Experimentally, BN (P63/mmc) has a band gap of 6.0 eV (hexagonal). Experimentally, BN (hexagonal (h-BN), P63/mmc) has a smallest direct gap of 6.4 eV (film, 300 K, photocurrent spectroscopy). HSE06 predicts that h-BN in P63/mmc has a calculated Eg^dir of 4.90 eV and a calculated Eg (with SOC) of 4.86 eV.
r²SCAN+SOC gives Sr(ClO2)2 in Ccce a r²SCAN energy gap with spin-orbit interaction of 2.71 eV.
r²SCAN+rVV10 gives the europium tin bromide EuSn2Br6 in #166 a Eu 5d contribution to N(EF) in states per eV per Eu atom of 0.007, a Eu 4f contribution to N(EF) in states per eV per Eu atom of 1.67, a Sn 5s contribution to N(EF) in states per eV per Sn atom of 0.00, a Sn 5p contribution to N(EF) in states per eV per Sn atom of 0.010 and a Br 4p contribution to N(EF) in states per eV per Br atom of 0.004.
r2SCAN predicts that BaCrIO6 in #149 has a Vzz(Ba) of -15.4 ×10²¹ V/m², a (Vxx − Vyy)/Vzz at the Ba site of 0.00, an absolute value of the nuclear quadrupole coupling constant of barium of 87.7 MHz, a highest ν_NQR(Ba) of 43.9 MHz, a Vzz(Cr) of 1.62 ×10²¹ V/m² and a (Vxx − Vyy)/Vzz at the Cr site of 0.02.
r2SCAN gives the gadolinium tin hydride Gd2SnH2 in #139 an absorptive part of the interband relative permittivity at 3 eV of 15 and an absorptive part of the interband relative permittivity at 5 eV of 6.8.
r²SCAN+rVV10 predicts that the strontium bismuth gold selenide SrBiAuSe3 in #11 has a bare intraband plasma frequency ħω_p of 1.52 eV, a lowest of the three principal unscreened plasma energies of 0.13 eV, a first (lowest) plasmon energy of 14.99 eV, a solar absorptance αs (opaque) of 66 %, a daylight transmittance of a 10 nm film of 45 % and a spectral width of the hyperbolic regime of 0.00 eV.
r2SCAN gives the lanthanum nickel platinum silicide La2NiPt4Si3 in #115 a cohesive energy Ec including the spin-orbit interaction of 5.72 eV/atom.
r2SCAN predicts that the lanthanum ruthenium indium boride LaRu2In2B in #123 has a λ_dip (reflectance) of 570 nm and a dip reflectance of 41 %.
r2SCAN gives Y2Pd2Sn in Immm an Y 4d PDOS per atom integrated over occupied states of 1.9, an Y 4d-band center vs. EF (occupied states) of -2.53 eV, a Pd 4d PDOS per atom integrated over occupied states of 9.3, a Pd 4d-band center vs. EF (occupied states) of -3.56 eV, a Sn 5s PDOS per atom integrated over occupied states of 1.3 and a Sn 5s-band center vs. EF (occupied states) of -8.00 eV.
r2SCAN gives Ca3P4O13 in C2/c an E_above_hull of 26 meV atom⁻¹, a crystal binding energy relative to isolated atoms of 5.69 eV/atom and a mass per unit volume of 3.03 g/cm^3.
r2SCAN gives Sr3Mg2Al4 intermetallic in #12 a DOS(EF) of 0.47 per eV per atom.
r2SCAN gives NbMn4In intermetallic in #216 a maximum sphere-projected spin moment of 2.84 μ_B and a relative energy of the lowest-lying non-altermagnetic spin structure (lowest altermagnet taken as zero) of -65 meV per magnetic atom.
r2SCAN predicts that Ca2Pt2In3Sn intermetallic in #8 has a DOS(EF) of 0.33 per eV per atom.
r2SCAN gives MgCdO2 in R-3m an average partial charge on magnesium by Bader partitioning of 1.75 e, an average partial charge on cadmium by Bader partitioning of 1.22 e and an average partial charge on oxygen by Bader partitioning of -1.48 e.
r2SCAN predicts that CeRhPb in P-62m has an average partial charge on cerium by Bader partitioning of 1.41 e, an average partial charge on rhodium by Bader partitioning of -1.10 e and an average partial charge on lead by Bader partitioning of -0.31 e.
HSE06 gives Rb2CaCl3F in #71 a calculated Eg^dir of 6.58 eV and a calculated Eg (with SOC) of 6.57 eV.